formula, symmetry, system, method, remark, result, observed
Pt₂Al₃, P3̄m1, -, MS2, -, volume 15.8 Å³ per atom, -
BaFe₂Se₃, Pnma, -, rVV10, in its own antiferromagnetic order, net magnetic moment 0.00 μB per atom, -
AuGa2, Fm-3m, -, vdW-DF-cx, -, isotropic shear modulus 17.1 GPa; isotropic Young's modulus 48.0 GPa; isotropic Poisson's ratio 0.400; elastic constant C11 94.4 GPa; elastic constant C12 72.8 GPa; elastic constant C13 72.8 GPa, -
wurtz-stannite AgCd₂GaS₄, -, -, RPBE, -, volume 25.1 Å³ per atom, "volume 23.30 Å³/atom (293 K, diffraction)"
TlAsSe₂, P2₁/c, -, revPBE+D3, -, lattice constant a 6.183 Å; lattice constant b 23.270 Å; lattice constant c 12.105 Å; cell angle β 106.25 degrees, -
Zn₂MoO₄(TeO₃), P2₁, -, BEEF-vdW, -, volume 15.3 Å³ per atom, "volume 14.14 Å³/atom (293 K, diffraction)"
thenardite (Na2SO4), Fddd, on the r2SCAN structure, r²SCAN with independent particles and r²SCAN's gap, -, electronic permittivity 2.40, -
β-CdTeO₃, Pnma, -, PBE, -, calculated band gap 2.60 eV, CdTeO3 (phase not stated): band gap 3.9 eV (direct)